1. monoclinic hafnium dioxide (P21/c), biaxial ε_∥ = -3%, (010) plane: GGA-PBE theoretical band gap 4.1 eV; vs expt.: unstrained HfO2 (P21/c): band gap 5.9 eV
2. V3B4 (Immm), biaxial ε_∥ = -0.8%, (001) plane: DFT-LDA density of states within about 0.2 eV of the Fermi level 0.382 states/eV per atom, energy relative to the unstrained cell 2.326 meV/atom, mean in-plane stress, positive in tension -6.005 GPa
3. MoVS3Te (P3m1), +2.4% biaxial strain in the (0001) plane: PBE+D3(BJ) largest spin moment on one atom 0.609 μB, energy relative to the unstrained cell 13.70 meV/atom, mean in-plane stress, positive in tension 4.953 GPa
4. NaSbS3 (R3c): HSE06@PBE theoretical smallest direct gap 0.937 eV
5. ScGaAl4N6 (Cm): PET-MAD-S 1.6 (machine-learned potential) formation energy -1.5 eV/atom
6. CsKAgBiBr6 (F-43m), biaxial ε_∥ = +0.75%, (110) plane: PET-MAD-S 1.6 (machine-learned potential) volume 36 Å³/atom
7. HfSc3N4 (Pm-3m): GGA-PBEsol lattice constant a 4.467 Å, density 6.881 g/cm³, mean distance to the nearest neighbour 2.234 Å
8. In3P2As (Cc), +1% uniaxial deformation along [001]: GGA-PBEsol longest distance from In to its first shell of neighbours 2.629 Å, mean transverse strain -0.280 %